Calculated properties

Crystal; Symmetry; Theory; Cell volume per atom [A^3/atom]; expt.
CaYZn4; Immm, orthorhombic; PBEsol; 19.9; -
AuTe2Br; P1; rVV10; 31.2; -
ZrS2; Fd-3m, cubic; GFN1-xTB (tight binding); 24.7; -
Mo5Ag; C2/m; r2SCAN; 15.9; -
RhPt2Zn; R-3m, rhombohedral; PBEsol; 14.2; -
W3RuIr2; P4/mmm, tetragonal; r²SCAN+SOC; 14.8; -
MnSb2; Pa-3; PBEsol; 22.6; -
La3Ag2NiGa2Sn; Amm2, orthorhombic; r2SCAN; 23.2; -
ordered SrSn0.75Ge0.25; Pmm2, orthorhombic; MACE-MPA-0 (machine-learned potential); 33.6; -
ordered Ba0.5Sr0.5FeRhP2; C222, orthorhombic; r2SCAN; 18.3; -
Ti4Co3IrGe4; Pm, monoclinic; HSE06; 13.9; -
K3WS4; I-43m, cubic; PBEsol; 27.6; -
Hf2PdP2; P63/mmc, hexagonal; r2SCAN; 16.9; -
Hf7Ta; Im-3m; r2SCAN; 21.5; -
ordered Mg0.2Hg0.8Se0.6S0.2Te0.2; C2221, orthorhombic; r2SCAN; 29.2; -
BaSrHfS4; P21/m; r2SCAN; 29.2; -
Ba2Pt3; Cmce; PBEsol; 24.3; -
KN3; R-3m, rhombohedral; PBEsol+D3(BJ); 19.5; KN3 (I4/mcm): volume 16.62 Å³/atom (diffraction)
Ti3SiO8; P3m1, trigonal; SevenNet-l3i5+D3(BJ) (machine-learned potential); 22.6; -
LaCo2B2; I4/mmm; PET-MAD-S 1.6 (machine-learned potential); 13.1; -
Pd2Au2Zn; Fmmm; r2SCAN; 15.5; -
K4AgAuBr10; P4mm, tetragonal; HSE06; 34.3; -
Ag8SbAs2; C2/m, monoclinic; r2SCAN; 19.7; -
δ-TiH2; Fm-3m, cubic; PBEsol; 7.0; volume 7.25 Å³/atom (diffraction)